Calculated properties

Ca2Mn3O8 (space group R-3m)
functional: r2SCAN+rVV10
remark: the magnetic order is undecided
magnetic moment: 0.7 μB per atom

F6KMoRb2 (space group Fm-3m)
functional: DFT-PBE
atomic volume: 20 A^3/atom
lab value: volume = 17.69 Å³/atom (diffraction)